crystal	space group	system	theory	remark	result	experiment
HfZrS	Imm2, No. 44	-	r2SCAN meta-GGA	-	mean Zr–neighbor distance (3 nearest neighbors) 2.646 Å	-
Sr4Au2N	I4/mmm, No. 139	(001) surface, 15.7-Å-thick slab	r²SCAN+SOC	-	vacuum work function 2.5 eV	-
zinc-blende LiCl	-	(110) surface, 7.7-Å-thick slab	DFT-LDA	-	surface energy 0.3 J m-2	-
TiS2	I41/amd, No. 141	Mn incorporated on the Ti sublattice, 1 out of 8	mTASK	-	cell spin magnetic moment 3 μB; maximum site-projected spin moment 3.476 μB	-
Zr3TaS8	R-3m, No. 166	neutral S interstitial, simulation box of 24 atoms	rVV10	-	N(E) within ~0.4 eV of EF 0.348 states/eV per atom	-
In4TeSe2S	Pm, No. 6	Pb incorporated on the In sublattice (site 4 of 8), 1 out of 16	DFT-LDA	doubtful: it includes the strain energy of another functional's geometry	substitutional energy 1.2 eV	-
Sc4TiN5	I4/mmm	(110) surface, 6.6 Å film	HSEsol	doubtful: it includes the strain energy of another functional's geometry	surface energy 1.5 J m-2	-
Fe5B2Si	I4/mcm, No. 140	Mg incorporated on the Si sublattice, 1 out of 4	r2SCAN meta-GGA	-	N(E) within ~0.4 eV of EF 0.503 states/eV per atom; spin polarization around the Fermi energy -36.31 %; cell spin magnetic moment 45.31 μB; maximum site-projected spin moment 2.616 μB	-
CrPd5Te	P4/mmm, No. 123	I incorporated on the Te sublattice, 1 out of 4	r2SCAN meta-GGA	not the ground state	substitutional energy 1.4 eV	-
Ag6Al	R-3, No. 148	-	r²SCAN+SOC	doubtful: it includes the strain energy of another functional's geometry	formation energy 0.0 eV/atom	-
ReO3	P6/mmm, No. 191	(10-10) surface, 15.4-Å-thick slab	HSE06 hybrid DFT	-	theoretical bandgap 0.0 eV	bulk ReO3 (phase not stated): band gap = 0 eV (metallic, no gap)
InBi	F-43m, No. 216	-	GAM	-	mean atomic volume 44 Å³/atom	InBi (P4/nmm): volume = 29.88 Å³/atom (diffraction)
Sc5Bi	Cmmm, No. 65	(010) surface, 20.9-Å-thick slab	DFT (PBEsol)	-	surface energy 1.5 J m-2	-
La3YSc2O9	Cm, No. 8	neutral Sc-site vacancy (4-fold site), simulation box of 45 atoms	DFT (PBEsol)	-	cell spin magnetic moment 1 μB; maximum site-projected spin moment 0.541 μB	-
In3Ga5P2As6	C2, No. 5	neutral Ga-on-In antisite defect (next to 3 As and 1 P), simulation box of 32 atoms	CAM-B3LYP	-	theoretical width of the largest electronic gap close to EF 3.220 eV; theoretical ε(lowest unoccupied) − ε(highest occupied) 3.220 eV	-
NbMo3N4	P3m1, No. 156	-	DFT (PBEsol)	-	B0 368 GPa	-
MgScZr2	P4mm, No. 99	(110) surface, 8.9-Å-thick slab	PET-MAD-S 1.6 (machine-learned potential)	-	surface energy 1.4 J m-2	-
MgCdSTe	Pmc21, No. 26	-	SevenNet-0 (machine-learned potential)	-	mean atomic volume 29 Å³/atom	-
YPSe	Cm, No. 8	-	DFT (PBEsol)	-	theoretical ε(lowest unoccupied) − ε(highest occupied) 0.000 eV	-
Bi2CuO4	P4/ncc	Pt substituting for Bi, 1 in 8	PBEsol+DMFT	not the ground state	highest long-lived on-site d-electron moment in the paramagnetic (PM) phase 0.832 μB; maximum equal-time d-shell moment 0.947 μB	-
RhPd6Pt2	Immm, No. 71	-	PET-OMat-S (machine-learned potential)	-	mean atomic volume 15 Å³/atom	-
GaAl2BP4	P3m1, No. 156	(11-20) surface, 9.2-Å-thick slab	HSE06 hybrid DFT	-	theoretical bandgap 1.9 eV	-
TiNb4Mo5	P4/mmm, No. 123	-	BEEF-vdW	doubtful: it includes the strain energy of another functional's geometry	formation energy -0.1 eV/atom	-
TiTa2NbMo4	R-3m, No. 166	(11-20) surface, 9.0-Å-thick slab	HSE06 hybrid DFT	-	N(E) within ~0.2 eV of EF 0.661 states/eV per atom	-